Simulation summary

| formula | symmetry | system | functional | remark | result | experimental value |
|---|---|---|---|---|---|---|
| InAl4As3Sb2(010) | Cm | 6.3 Å thick | HSE12 | - | computed band-gap energy 1.00 eV | - |
| Al5P2Sb3 | R3m | - | PET-OMat-S+D3(BJ) (machine-learned potential) | without LO-TO splitting | ω_max(Γ) 434 cm-1 | - |
| AlSCl | P21/m | neutral missing aluminum atom, supercell of 48 atoms | r²SCAN+D3(BJ) | - | average outward movement of the atoms coordinating the defect site -0.305 Å; maximum host-atom displacement Δr_max 1.241 Å | - |
| Hf2Nb2C3 (hafnium niobium carbide) | C2/m | (001) surface, 5.3 Å thick | r2SCAN | - | workfunction 3.63 eV | - |
| TlSbP2S6 | P21 | - | M06-SX | - | computed widest DOS gap near the Fermi level E_F 3.150 eV; computed energy separation between the highest filled and lowest empty states 3.150 eV | band gap = 2.34 eV (powder, diffuse reflectance) |
| Sr-Mg compound Sr5Mg | P-62m | - | TM | - | density of states N(E) averaged over approximately E_F ± 0.2 eV 1.113 states/eV per atom | - |
| Ba2TeH2(100) | I4/mmm | 13.0 Å thick | vdW-DF3-opt2 | - | VBM depth below vacuum 2.69 eV | - |
| andalusite (Al2SiO5) | - | bismuth dopant on a silicon site, sublattice concentration 1/4 | HSE06 | - | computed widest DOS gap near the Fermi level E_F 2.830 eV; computed energy separation between the highest filled and lowest empty states 1.192 eV; total spin moment m_s of the cell 1 μ_B; maximum spin magnetic moment on a single atom 0.211 μ_B | undoped Al2SiO5 (andalusite, Pnnm): band gap = 9.2 eV (300 K, normal-incidence specular reflectance) |
| Ag3PS4 | Pmn21 | vanadium dopant on a phosphorus site, sublattice concentration 1/4 | HSE06 | - | computed widest DOS gap near the Fermi level E_F 1.853 eV; computed energy separation between the highest filled and lowest empty states 1.853 eV | undoped Ag3PS4 (Pmn21): band gap = 2.43 eV (powder, diffuse reflectance) |
| Lu2SnCl2 (lutetium tin chloride) | P-3m1 | - | HSE06+D3(BJ) | - | density of states N(E) averaged over approximately E_F ± 0.2 eV 0.093 states/eV per atom | - |
| MgCdZn2O4 (magnesium cadmium zinc oxide) | I-4m2 | (100) surface, 6.6 Å thick | MACE-MPA-0 (machine-learned potential) | - | surface energy γ 0.51 J/m² | - |
| Ga4Se3S | C2/m | 2D sheet, 1L | r²SCAN+D3(BJ) | doubtful | VBM depth below vacuum 6.09 eV | - |
| Ti2Ru | Cmcm | (010) surface, 19.8 Å film | BEEF-vdW | doubtful: it includes the strain energy of another functional's geometry | surface energy γ 2.37 J/m² | - |
| Ta-Ru compound TaRu3 | - | thin film exposing the (0001) face, ~9 Å thick | HSE06 | - | density of states N(E) averaged over approximately E_F ± 0.2 eV 0.685 states/eV per atom | - |
| La2Pd4Ga3Si (lanthanum palladium gallium silicide) | C222 | zinc dopant on a gallium site (4-fold site), sublattice concentration 1/9 | PBEsol | - | substitution energy 0.43 eV | - |
| K5LiSb2 (potassium lithium antimonide) | R-3m | (10-10) surface, 8.6 Å thick | HSE06 | - | computed band-gap energy 0.00 eV | - |